Within DFT (LDA), Pb<sub>4</sub>Se<sub>2</sub>STe (space group Cmmm) is found to have a volume of 28 Å³ per atom.

Hf<sub>4</sub>AgCu (space group P4/mmm) was studied in DFT-r2SCAN, where its volume equals 19 Å³ per atom.

Within rMS-RPBEl, trirutile MgTa<sub>2</sub>O<sub>6</sub> (-0.8% uniaxial strain along [110]) is found to have a volume of 12 Å³ per atom. When unstrained MgTa2O6 (P42/mnm) is measured, the volume is 11.38 Å³/atom (diffraction).

Zr3BC3 (space group P4/mmm) was studied in MS-B86bl, where its volume equals 12 Å³ per atom.

Within HISS, Cu<sub>6</sub>Zn<sub>2</sub>N (space group Fm-3m) is found to have a volume of 12 Å³ per atom.

Within DFT-PBEsol, PbCaO<sub>2</sub> (space group Pnma) (at 8 GPa) is found to have a volume of 15 Å³ per atom.

TaAu<sub>2</sub>Ga (space group Cmmm) was studied in HSE03, where its volume equals 17 Å³ per atom.

Within r2SCAN+D3(BJ), MgZn3S2Se2 (space group R3m) is found to have a volume of 22 Å³ per atom.

Within AM05, ordered Ge<sub>0.5</sub>Si<sub>2.5</sub>C (space group Pmm2) (+2.4% uniaxial strain along [100]) is found to have a volume of 15 Å³ per atom.

CuGaS<sub>2</sub> (space group P6<sub>3</sub>/mmc) was studied in SevenNet-l3i5 (machine-learned potential), where its volume equals 20 Å³ per atom. When CuGaS2 (I-42d) is measured, the volume is 18.75 Å³/atom (diffraction).

Within DFT (LDA), MgWS4 (space group P2/c) is found to have a volume of 19 Å³ per atom.

Sc4SbTe4 (space group C2/m) (-2% uniaxial strain along [001]) was studied in DFT-HSE06, where its volume equals 27 Å³ per atom.